Calculated properties

Q: What does HSE06 hybrid DFT give for beta-Ga2O3 (C2/m)?
A: The calculated E_g^dir is 4.26 eV.
Experiment gives it a smallest direct gap of 4.9 eV (β, ARPES).

Q: What does r2SCAN meta-GGA give for tetragonal TlY2Th2O6 (I4/mmm, tetragonal)?
A: The calculated E_g^dir is 0.59 eV.

Q: What does PBE0 give for LaBiMn2O6 (R3)?
A: The calculated E_g^dir is 2.66 eV and the ρ is 7.58 g/cm3.

Task: estimate the HSE06 hybrid DFT result for hexagonal YF3 (P63/m, hexagonal).
Answer: calculated E_g^dir 10.61 eV

Task: estimate the HSE06 hybrid DFT result for trigonal Li2SiF6 (P312, trigonal).
Answer: calculated E_g^dir 11.06 eV

Task: estimate the HSE06 hybrid DFT result for rhombohedral Lu2Cr4GaAl (R-3m, rhombohedral).
Answer: calculated E_g^dir 1.75 eV

Task: estimate the HSE06 hybrid DFT result for rhombohedral KYS2 (R-3m, rhombohedral).
Answer: calculated E_g^dir 4.10 eV

Task: estimate the HSE06 hybrid DFT result for cubic NaPa3O8 (Pm-3m, cubic).
Answer: calculated E_g^dir 4.26 eV

Task: estimate the r2SCAN+rVV10 result for monoclinic Rb2PbSb4Te8 (P2/m, monoclinic).
Answer: calculated E_g^dir 1.13 eV

Q: What does r2SCAN meta-GGA give for cadmium thiogallate (CdGa2S4)?
A: The calculated E_g^dir is 2.73 eV.
As measured, it has a smallest direct gap of 3.25 eV (thiogallate, 300 K, forbidden transition, optical).

Q: What does r2SCAN+rVV10 give for Hg2SO4 (Cmme)?
A: The calculated E_g^dir is 2.70 eV.

Task: estimate the HSE06 hybrid DFT result for SbPO4 (P21/m).
Answer: calculated E_g^dir 5.82 eV

Task: estimate the HSE06 hybrid DFT result for orthorhombic ZrCl4 (Cmmm, orthorhombic).
Answer: calculated E_g^dir 3.27 eV

Task: estimate the HSE06 hybrid DFT result for trigonal WB2Se3S (P3m1, trigonal).
Answer: calculated E_g^dir 2.46 eV

Q: What does HSE06 hybrid DFT give for orthorhombic SrGa2Br5Cl (P212121, orthorhombic)?
A: The calculated E_g^dir is 4.54 eV.

Q: What does HSE06 hybrid DFT give for rhombohedral YAlF6 (R-3, rhombohedral)?
A: The calculated E_g^dir is 9.87 eV.

Q: What does HSE06 hybrid DFT give for orthorhombic Li2ZrS3 (Immm, orthorhombic)?
A: The calculated E_g^dir is 1.90 eV.

Task: estimate the HSE06 hybrid DFT result for trigonal Zr3PdPt2Sn3 (P3m1, trigonal).
Answer: calculated E_g^dir 1.79 eV

Task: estimate the HSE06 hybrid DFT result for monoclinic P2O3S2 (C2, monoclinic).
Answer: calculated E_g^dir 5.68 eV

Task: estimate the HSE06 hybrid DFT result for hexagonal CaZnOSe (P63mc, hexagonal).
Answer: calculated E_g^dir 3.24 eV

Task: estimate the r2SCAN+rVV10 result for MgSc2S4 (P2/m).
Answer: calculated E_g^dir 1.36 eV
In the lab, MgSc2S4 (Fd-3m) shows a band gap of 3.0 eV (powder, 300 K, optical).

Task: estimate the HSE06 hybrid DFT result for monoclinic NaGaS2 (C2/c, monoclinic).
Answer: calculated E_g^dir 3.74 eV

Q: What does r2SCANh give for BaCaO2 (R-3m)?
A: The calculated E_g^dir is 3.80 eV and the ρ is 5.05 g/cm3.

Task: estimate the r2SCAN+U result for rhombohedral CuNiMn2O6 (R3, rhombohedral).
Answer: calculated E_g^dir 0.28 eV